crystal & symmetry & system & theory & remark & volume [Å³ per atom] & measured \\
\hline
InGa$_{4}$Sb$_{5}$ & R3m, No. 160 & P = 4.5 GPa & PET-OMAD-S (machine-learned potential) & - & 27.4 & - \\
TiAl5 & Cm & - & SevenNet-l3i5 (machine-learned potential) & - & 16.2 & - \\
In$_{4}$AlP$_{3}$Sb$_{2}$ & Imm2, No. 44 & P = 2 GPa & DFT-PBEsol & - & 26.8 & - \\
Hg$_{4}$SSe$_{2}$Te & I-42m, No. 121 & - & PET-MAD-S 1.6+D3(BJ) (machine-learned potential) & - & 29.6 & - \\
Ca$_{4}$Zr$_{3}$O$_{10}$ & I4/mmm, No. 139 & - & r2SCAN+rVV10 & - & 14.0 & - \\
phosphorus & P2/m, No. 10 & - & rVV10 & - & 20.8 & P (Cmce): volume = 19.03 Å³/atom (293 K, diffraction) \\
MgPtIn & F-43m & - & DFT-HSE06 & - & 21.2 & - \\
Pb$_{2}$SnS$_{3}$ & P-3m1, No. 164 & - & DFT-PBEsol & - & 25.0 & - \\
Ti$_{4}$SiGe$_{3}$Te$_{4}$ & I-42m, No. 121 & - & vdW-DF3-opt2 & doubtful: it relaxed to a cell whose proportions differ from the given one's by over 8% & 20.3 & - \\
Ga$_{4}$PAsSb$_{2}$ & R3m, No. 160 & P = 3 GPa & SevenNet-l3i5 (machine-learned potential) & - & 24.4 & - \\
Li2NbAsO6 & R-3 & - & DFT-PBEsol & - & 9.6 & - \\
Mg2HfZn3 & P4/mmm & - & mBEEF & - & 17.2 & - \\
WTe$_{3}$Se$_{8}$ & R-3m, No. 166 & P = 1 GPa & rVV10 & - & 27.4 & - \\
ZrTi$_{2}$Ru & P4/mmm, No. 123 & - & PET-OMat-S (machine-learned potential) & - & 17.3 & - \\
Ga$_{3}$AlPAs$_{3}$ & Pmm2, No. 25 & - & r2SCAN50 & - & 21.6 & - \\
InHfSb & P4/nmm, No. 129 & - & DFT-HSE06 & - & 24.1 & - \\